DFT results

[PBEsol+D3] Al6PAs3Sb2 (Pmm2, #25): volume per atom = 24.3 Å^3/atom
[optB88-vdW] AgYNF (P3m1) (remark: doubtful): volume per atom = 17.1 Å^3/atom
[SevenNet-l3i5 (machine-learned potential)] Si5GeN8 (Pm), -1.6% biaxial strain in the (100) plane: volume per atom = 10.7 Å^3/atom
[MACE-MPA-0 (machine-learned potential)] EuO (R3m, #160) (remark: not the ground state): volume per atom = 20.7 Å^3/atom [experiment: EuO (Fm-3m): volume 17.01 Å³/atom (diffraction)]
[PET-OMat-S (machine-learned potential)] GaCuLi2As2 (R3m, #160), at p = 10 GPa: volume per atom = 15.2 Å^3/atom
[rev-vdW-DF2] 4H-SiC (P6_3mc, #186): volume per atom = 10.5 Å^3/atom [experiment: SiC (R3m): volume 10.36 Å³/atom (diffraction)]
[GFN1-xTB (tight binding)] MoNbS4 (P2/m, #10): volume per atom = 17.0 Å^3/atom
[PW91] SnZrSrBaO6 (F-43m, #216): volume per atom = 14.5 Å^3/atom
[DFT-PBE] Ni3Pd (Cmmm, #65), under uniaxial strain of +0.5% in the [001] direction: volume per atom = 12.2 Å^3/atom
[PET-OMat-S (machine-learned potential)] Zr2GeSiS2 (P-4m2, #115), +1.6% (001) biaxial strain: volume per atom = 17.9 Å^3/atom
[DFT-PBE] Zn2HgCd3Te6 (P3m1, #156), at p = 3 GPa: volume per atom = 31.6 Å^3/atom
[DFT (LDA)] Zr2PbBaO6 (Pmm2, #25), -3% (001) biaxial strain: volume per atom = 13.8 Å^3/atom
[PET-MAD-S 1.6+D3(BJ) (machine-learned potential)] K5NaSe3 (P-62m): volume per atom = 34.2 Å^3/atom
[EAM (force field)] Co2Pd (Immm, #71): volume per atom = 12.6 Å^3/atom
[DFT-PBE] RuO2 (Pa-3): volume per atom = 9.7 Å^3/atom [experiment: RuO2 (P42/mnm): volume 10.46 Å³/atom (diffraction)]
[MACE-MPA-0 (machine-learned potential)] ZrS2 (I4_1/amd, #141): volume per atom = 24.0 Å^3/atom
[SevenNet-l3i5 (machine-learned potential)] Fe4O3F5 (Amm2, #38), under uniaxial strain of -1.5% in the [010] direction: volume per atom = 11.7 Å^3/atom
[DFT-r2SCAN] Sn2HfBa3O9 (P4/mmm, #123): volume per atom = 14.2 Å^3/atom
[MACE-MPA-0 (machine-learned potential)] ordered AlAs0.5Sb0.5 (P-4m2, #115): volume per atom = 26.4 Å^3/atom
[DFT (LDA)] ordered BiTe0.25Se0.75 (R-3m, #166), +2% (0001) biaxial strain: volume per atom = 28.2 Å^3/atom
[DFT-PBEsol] Cu3Co3FeW (P-4m2, #115): volume per atom = 11.3 Å^3/atom
[DFT-PBEsol] Cd2HgS2Se (Imm2, #44): volume per atom = 26.1 Å^3/atom
[PET-MAD-S 1.6 (machine-learned potential)] PbAuO2 (P6_3/mmc, #194), under uniaxial strain of +1.6% in the [0001] direction: volume per atom = 18.1 Å^3/atom
[MACE-MPA-0 (machine-learned potential)] PtPdSi2 (Pmn21), +1.6% biaxial strain in the (100) plane: volume per atom = 15.1 Å^3/atom